First-principles data

Within PBEsol, Ru2CuNi (Pmmm) (+1.5% biaxial strain in the (001) plane) is found to have an a of 2.603 Å, a b-axis lattice constant of 3.790 Å, a c of 5.013 Å, a D_calc of 10.89 g/cm^3, an average nearest-neighbor distance of 2.498 Å and a distance from copper to the closest atom in its first coordination shell of 2.506 Å.

Pb2TiSnO6 (I4mm) (+0.5% (001) biaxial strain) was studied in PBE, where its a equals 5.513 Å, its c equals 9.807 Å, its D_calc equals 7.542 g/cm^3, its average nearest-neighbor distance equals 2.041 Å, its distance from oxygen to the closest atom in its first coordination shell equals 1.734 Å and its maximum first-shell O–neighbour separation r_max equals 2.078 Å.

Cr3Hf2ZrN6 (Amm2) (pressurized to 12 GPa) was studied in PBEsol, where its a equals 4.304 Å, its b-axis lattice constant equals 4.307 Å, its c equals 12.74 Å, its D_calc equals 9.675 g/cm^3, its average nearest-neighbor distance equals 2.055 Å and its distance from zirconium to the closest atom in its first coordination shell equals 2.154 Å.

Within PBEsol, ScInN2 (R-3m) (at 2 GPa) is found to have an a of 3.238 Å, a c of 15.49 Å, a D_calc of 6.649 g/cm^3, an average nearest-neighbor distance of 2.253 Å, a distance from nitrogen to the closest atom in its first coordination shell of 2.234 Å and a maximum first-shell N–neighbour separation r_max of 2.312 Å.

DyNi5Al (Pnma) was studied in PBE, where its a equals 7.850 Å, its b-axis lattice constant equals 4.789 Å and its c equals 9.962 Å.

Within PBE, Li2HfWO6 (C2) (-1.6% [001] uniaxial strain) is found to have an a of 5.117 Å, a b-axis lattice constant of 9.789 Å, a c of 5.048 Å, a D_calc of 6.332 g/cm^3, an average nearest-neighbor distance of 1.975 Å and a distance from oxygen to the closest atom in its first coordination shell of 1.921 Å.

Measurements on Sb2Se2Te (R3m) find a = 4.112, c = 29.495 Å (diffraction). Sb2Se2Te (R3m) was studied in PBE+D3(BJ), where its a equals 4.107 Å, its c equals 28.61 Å, its D_calc equals 6.308 g/cm^3, its average nearest-neighbor distance equals 2.909 Å, its distance from antimony to the closest atom in its first coordination shell equals 2.823 Å and its maximum first-shell Sb–neighbour separation r_max equals 3.007 Å.

NdPr4Ni2Zn3 (P4/mmm) was studied in PBE, where its a equals 3.632 Å and its c equals 18.18 Å.

Ba2LaFe3O9 (P-3m1) was studied in LDA, where its a equals 5.425 Å, its c equals 6.612 Å, its D_calc equals 7.144 g/cm^3 and its average nearest-neighbor distance equals 2.067 Å.

Experimentally, BiNbO4 (phase not stated) has a density of 7.297 g/cm³ (from XRD lattice parameters). Within PBEsol, BiNbO4 (Cmmm) is found to have an a of 7.172 Å, a b-axis lattice constant of 7.265 Å, a c of 3.215 Å, a D_calc of 7.253 g/cm^3 and an average nearest-neighbor distance of 2.032 Å.

RuNiGe2 (Pmn21) was studied in r2SCAN, where its a equals 3.165 Å, its b-axis lattice constant equals 5.592 Å, its c equals 6.372 Å, its D_calc equals 8.982 g/cm^3, its average nearest-neighbor distance equals 2.405 Å and its distance from nickel to the closest atom in its first coordination shell equals 2.418 Å.

Within PBE, Cs2Sn4Cl5Br5 (Cm) (+1.2% uniaxial strain along [100]) is found to have an a of 12.22 Å, a b-axis lattice constant of 15.73 Å, a c of 8.555 Å, a D_calc of 3.773 g/cm^3, an average nearest-neighbor distance of 2.823 Å and a distance from cesium to the closest atom in its first coordination shell of 3.716 Å.

Pd3Pt2NiGe3 (Pm) was studied in r2SCAN, where its a equals 6.481 Å, its b-axis lattice constant equals 3.583 Å, its c equals 6.549 Å, its D_calc equals 12.38 g/cm^3, its average nearest-neighbor distance equals 2.453 Å and its ∠(a, c) of the conventional cell equals 119.6 degrees.

Within PBE, TiFe3O6 (R3) (-1% (0001) biaxial strain) is found to have an a of 5.012 Å, a c of 14.16 Å, a D_calc of 5.037 g/cm^3, an average nearest-neighbor distance of 1.928 Å, a distance from iron to the closest atom in its first coordination shell of 1.932 Å and a maximum first-shell Fe–neighbour separation r_max of 2.165 Å.

Within PBE+D3(BJ), VHfTaSe6 (P3m1) is found to have an a of 3.514 Å, a c of 17.98 Å, a D_calc of 7.635 g/cm^3 and an average nearest-neighbor distance of 2.584 Å.

Bi2RuAlO6 (Fm-3m) was studied in PBEsol, where its a equals 7.690 Å, its D_calc equals 9.377 g/cm^3, its average nearest-neighbor distance equals 2.057 Å, its distance from oxygen to the closest atom in its first coordination shell equals 1.880 Å and its maximum first-shell O–neighbour separation r_max equals 1.965 Å.

ordered Cd0.2Zn0.8Se (I-4m2) was studied in PBE, where its a equals 4.112 Å, its c equals 29.29 Å, its D_calc equals 5.157 g/cm^3, its average nearest-neighbor distance equals 2.508 Å, its distance from zinc to the closest atom in its first coordination shell equals 2.488 Å and its maximum first-shell Zn–neighbour separation r_max equals 2.494 Å.

Within PBEsol, PbCuTe2 (P4/mmm) is found to have an a of 4.265 Å, a c of 5.897 Å, a D_calc of 8.143 g/cm^3 and an average nearest-neighbor distance of 2.948 Å.

ZnReS4 (P2/m) (pressurized to 9 GPa) was studied in PBEsol, where its a equals 4.599 Å, its b-axis lattice constant equals 3.580 Å, its c equals 5.649 Å, its D_calc equals 6.783 g/cm^3, its average nearest-neighbor distance equals 2.231 Å and its distance from rhenium to the closest atom in its first coordination shell equals 2.295 Å.

ordered Zn0.5Hg0.5Se0.75Te0.25 (Pm) (pressurized to 6 GPa) was studied in PBEsol, where its a equals 6.797 Å, its b-axis lattice constant equals 4.133 Å, its c equals 6.843 Å, its D_calc equals 7.744 g/cm^3, its average nearest-neighbor distance equals 2.449 Å and its distance from tellurium to the closest atom in its first coordination shell equals 2.553 Å.

Within rev-vdW-DF2, AlB5As6 (Amm2) (remark: doubtful) is found to have an a of 7.263 Å.

As measured, unstrained SiC (27R, R3m) has a = 3.08, c = 68 Å and a density of 3.21 g/cm³. 27R-SiC (R3m) (+3% biaxial strain in the (0001) plane) was studied in r2SCAN, where its a equals 3.169 Å, its c equals 67.66 Å, its D_calc equals 3.054 g/cm^3, its average nearest-neighbor distance equals 1.895 Å, its distance from carbon to the closest atom in its first coordination shell equals 1.892 Å and its maximum first-shell C–neighbour separation r_max equals 1.931 Å.

Bi5AsSe3Te3 (P3m1) (+2% (0001) biaxial strain) was studied in PBE+D3(BJ), where its a equals 4.328 Å, its c equals 22.36 Å, its D_calc equals 7.967 g/cm^3, its average nearest-neighbor distance equals 2.982 Å, its distance from selenium to the closest atom in its first coordination shell equals 2.784 Å and its maximum first-shell Se–neighbour separation r_max equals 3.108 Å.

Experimentally, Hf0.5Ti0.5O2 (Pbcn) has a density of 7.21 g/cm³. Within PBE, ordered Hf0.5Ti0.5O2 (P21/m) is found to have an a of 5.330 Å, a b-axis lattice constant of 3.415 Å, a c of 7.443 Å, a D_calc of 7.327 g/cm^3, an average nearest-neighbor distance of 1.985 Å and a ∠(a, c) of the conventional cell of 103.7 degrees.

Within PBEsol, MnCoNi6 (P4/mmm) (+1% [001] uniaxial strain) is found to have an a of 3.473 Å, a c of 7.073 Å, a D_calc of 9.071 g/cm^3, an average nearest-neighbor distance of 2.451 Å, a distance from cobalt to the closest atom in its first coordination shell of 2.450 Å and a maximum first-shell Co–neighbour separation r_max of 2.456 Å.

NaSbCrO4 (P4322) was studied in PBE+U, where its a equals 6.639 Å and its c equals 8.116 Å.

Within PBE, LiMn2Te4 (Fd-3m) (ferromagnetically ordered) is found to have an a of 11.48 Å, a D_calc of 5.513 g/cm^3 and an average nearest-neighbor distance of 2.709 Å.

Within PBE+D3(BJ), In3GaTe2Se2 (P3m1) (+0.8% biaxial strain in the (0001) plane) is found to have an a of 4.152 Å, a c of 16.62 Å, a D_calc of 5.534 g/cm^3, an average nearest-neighbor distance of 2.716 Å, a distance from indium to the closest atom in its first coordination shell of 2.640 Å and a maximum first-shell In–neighbour separation r_max of 2.823 Å.

TiWO5 (Pm) (at 2.5 GPa) was studied in r2SCAN, where its a equals 6.120 Å, its b-axis lattice constant equals 3.697 Å, its c equals 7.284 Å, its D_calc equals 6.287 g/cm^3, its average nearest-neighbor distance equals 1.855 Å and its distance from titanium to the closest atom in its first coordination shell equals 1.854 Å.

Within PBEsol, CdZn5S6 (P3m1) (-1.5% biaxial strain in the (0001) plane) is found to have an a of 3.770 Å, a c of 19.17 Å, a D_calc of 4.447 g/cm^3, an average nearest-neighbor distance of 2.325 Å, a distance from zinc to the closest atom in its first coordination shell of 2.304 Å and a maximum first-shell Zn–neighbour separation r_max of 2.318 Å.

Ta3Nb2VN6 (P3) was studied in r2SCAN, where its a equals 5.171 Å, its c equals 5.730 Å, its D_calc equals 10.81 g/cm^3, its average nearest-neighbor distance equals 2.068 Å, its distance from niobium to the closest atom in its first coordination shell equals 2.042 Å and its maximum first-shell Nb–neighbour separation r_max equals 2.152 Å.

Within PBE, Pb3ZrTi2O9 (Cmm2) is found to have an a of 5.568 Å, a b-axis lattice constant of 16.71 Å, a c of 4.615 Å, a D_calc of 7.369 g/cm^3, an average nearest-neighbor distance of 2.017 Å and a distance from lead to the closest atom in its first coordination shell of 2.486 Å.